Calculated properties

[HSE06 hybrid DFT] W3S2Te2Se2 (space group #44): calculated energy band gap = 0.45 eV
[r²SCAN+SOC] Ba5SnS6(010) surface (space group #12), 6.6 Å thick layer: EA = 1.79 eV
[DFT (PBEsol)] wolframite InNbO4, lutetium atom occupying a niobium lattice site (Lu_Nb), substitution level 1/4: M_tot per cell = 2 μ_B, maximum site-projected spin moment = 0.296 μ_B
[B3PW91] fergusonite LaNbO4 (space group C2/c): calculated max. energy gap near EF = 5.683 eV, calculated energy gap between occupied and unoccupied states = 5.683 eV [expt.: optical gap 4.35 eV (from a fit that allows for excitons, at an unstated temperature, by diffuse reflectance, on a powder)]
[DFT (PBEsol)] TiFe2In (space group P4/mmm), (110) surface, 6.4 Å film (remark: doubtful): N(E) within ~0.2 eV of EF = 1.329 states/eV per atom, DOS spin polarization near EF = -49.46 %, maximum site-projected spin moment = 1.895 μ_B
[PET-OMat-S (machine-learned potential)] In4GaAl3N8 (space group #6), neutral interstitial aluminum (Al_i), 32 atoms per supercell, pure elements as reference: energy of formation = 3.10 eV
[optB88-vdW] Ba3Ca (space group #123) (remark: doubtful): avg. Fermi velocity vF = 2.000 10⁵ m/s
[PBEsol+D3(BJ)] Cu5Ge (space group #155): N(E) within ~0.4 eV of EF = 0.261 states/eV per atom